Computed values

* SrNi₃B₂ in P6/mmm: r2SCAN volume 11.6 Å3/atom
* cinnabar-type mercury telluride: r2SCAN volume 32.8 Å3/atom [experimental value: HgTe (F-43m): volume 34.01 Å³/atom (diffraction)]
* Ho₂AlSi₂ in Immm: PBE volume 20.1 Å3/atom [experimental value: volume 19.78 Å³/atom (diffraction)]
* Zr2FeH3 in P63/mmc: r2SCAN volume 11.5 Å3/atom
* Sr9FeO10 in Cm: r2SCAN+U volume 17.0 Å3/atom
* ScNiB2 in Pnma: r2SCAN volume 10.3 Å3/atom
* CsTlOF2 in C2/m: HSE06 volume 24.5 Å3/atom
* YPt2Sn2 in P21/m: r2SCAN volume 21.9 Å3/atom
* La₄Fe₃O₁₂ in P1̄: r2SCAN volume 12.5 Å3/atom
* RbKGa3 in I4/mmm: r2SCAN volume 28.4 Å3/atom
* Ni3Ge in I4/mmm: r2SCAN volume 11.0 Å3/atom
* Cr₂Fe₃NiPt₂ in Fmmm: r2SCAN volume 13.0 Å3/atom